Calculated properties

[PET-OMat-S (machine-learned potential)] ScInY2N4 (C2/m): shear modulus (VRH average) = 98.70 GPa, modulus of elasticity (Hill average) = 247.1 GPa, Poisson's ratio (Hill) = 0.252, vL (polycrystal) = 7.010 km s⁻¹, vt (polycrystal) = 4.038 km s⁻¹, Debye temperature ΘD from the average sound velocity = 560.7 K
[HSE06] Mg3BN3 (magnesium boron nitride) (P4/mmm), +1.5% isotropic strain within the (001) plane: unit-cell parameter a = 3.127 Å, c = 7.811 Å, mass density = 2.735 g/cc, mean nearest-neighbour (NN) spacing = 1.749 Å, shortest B nearest-neighbour distance = 1.339 Å, first-shell B bond distance (max.) = 1.339 Å [measured: Mg3BN3 (tetragonal, high-pressure phase): density 2.75 g/cm³]
[PBEsol+D3(BJ)] GaSCl (R3m): calculated E_gap = 2.4 eV
[GAM] InGa3NSb3 (P3m1): formation energy = 0.2 eV per atom
[HISS] WMoS3Se (Cm): calculated E_gap = 1.6 eV
[HSE06] Ga4SeS3Te2 (Cm) (remark: doubtful: it includes the strain energy of another functional's geometry): energy relative to the composition-weighted average of Ga2Se2Te and Ga2S2Te in their I41md forms = 0.787 meV/atom
[HSE06+D3(BJ)] CdI2-type germanium(IV) sulfide: calculated min. direct gap = 2.081 eV
[PET-OMAD-S (machine-learned potential)] SnGe7 (I-42m): formation energy = 0.0 eV per atom
[r2SCAN] SrO3 (Aea2), external pressure of 15 GPa: V/N = 12 Å^3/atom
[PBEsol] LiAlGe (F-43m) (remark: without LO-TO splitting): highest-frequency Γ mode without LO–TO splitting = 338 1/cm
[r2SCAN+rVV10] YIn3Sc4Te4 (I4mm) (remark: doubtful: it includes the strain energy of another functional's geometry): formation energy = -0.6 eV per atom
[HSE06] Cd2HgS2Te (I-4m2): calculated E_gap = 1.0 eV
[r2SCAN] K5InO4 (P2/m): formation energy = -1.2 eV per atom
[PET-OMat-S (machine-learned potential)] w-boron nitride (P63mc), +1% isotropic strain within the (11-20) plane: V/N = 6 Å^3/atom [measured: unstrained BN (F-43m): volume 5.91 Å³/atom (diffraction)]
[r2SCAN] Sn2Ge7Si3 (P3m1) (remark: without LO-TO splitting): highest-frequency Γ mode without LO–TO splitting = 450 1/cm
[r2SCAN] CuZn3Te4 (P-43m), +1% isotropic strain within the (110) plane: density of states within about 0.2 eV of the Fermi energy = 0.508 states/eV per atom, strain energy = 1.312 meV/atom, mean biaxial stress (tension positive) = 0.755 GPa
[AM05] Mg2TiGeO6 (R3): effective mass of electrons = 1.22 m_0
[r2SCAN] Rb2Mg2PBi (P4mm): effective mass of electrons = 0.15 m_0
[SCAN+rVV10] γ-P3N5 (Imm2), -3% uniaxial strain along [100]: calculated min. direct gap = 3.853 eV
[r2SCAN] Ga2NP (P-4m2) (remark: without LO-TO splitting): highest-frequency Γ mode without LO–TO splitting = 551 1/cm
[r2SCAN+D3(BJ)] Sn2S3Te (Pm): density of states within about 0.2 eV of the Fermi energy = 0.113 states/eV per atom
[r2SCAN] BaNiO3 (barium nickelate) (P63mc), uniaxial strain ∥ [11-20]: -3% (remark: doubtful): V/N = 13 Å^3/atom [measured: unstrained BaNiO3 (P63mc): volume 13.20 Å³/atom (diffraction)]
[MACE-MPA-0 (machine-learned potential)] Ba2AuAl2 (R-3m): C44 = 0.34 GPa, Poisson's ratio (Hill) = 0.355
[r2SCAN] SnSi3Ge4 (P3m1), at 0.5 GPa: (V − V0)/V0 = -0.671 %
[HSE06] ZrGeSb (P4/nmm), uniaxial strain ∥ [001]: +1%: lowest zone-center optical phonon frequency (negative if imaginary) = 99.96 1/cm
[r2SCAN] Mo2Ag2Cu (I4mm), +2.4% uniaxial strain along [001], other dimensions held: density of states within about 0.2 eV of the Fermi energy = 0.690 states/eV per atom, strain energy = 5.433 meV/atom, σ (uniaxial, tension positive) = 4.644 GPa
[MGGAC] InGaPSb (P3m1), -1% isotropic strain within the (0001) plane: calculated E_gap = 0.0 eV
[PET-OMat-S (machine-learned potential)] Zn2CdC3N6 (C2/m): bulk elastic modulus = 95 GPa
[PBEsol] AuZn2Ga (R3m): unscreened plasma energy averaged over polarisation directions = 8.220 eV, ħω_p,ab = 8.532 eV, ħω_p,c = 7.557 eV, directionally averaged resistivity–mean free path product = 9.017 10⁻¹⁶ Ω m², product of resistivity and electron mean free path in the ab plane = 8.472 10⁻¹⁶ Ω m², ρλ along the c-axis = 10.35 10⁻¹⁶ Ω m²
[SevenNet-0 (machine-learned potential)] Sn2Ge4SiC (Fmm2), uniaxial strain ∥ [001]: +1.6% (remark: doubtful: it relaxed to a cell whose proportions differ from the given one's by over 8%): V/N = 23 Å^3/atom
[PBEsol] Sc3In2Al2N7 (R-3m), +1% isotropic strain within the (0001) plane (remark: without LO-TO splitting): highest-frequency Γ mode without LO–TO splitting = 675 1/cm
[PBEsol] Al4NP2As (Pmm2) (remark: doubtful): direction-averaged optical dielectric constant = 9.219, isotropically averaged refractive index n(λ → ∞) = 3.036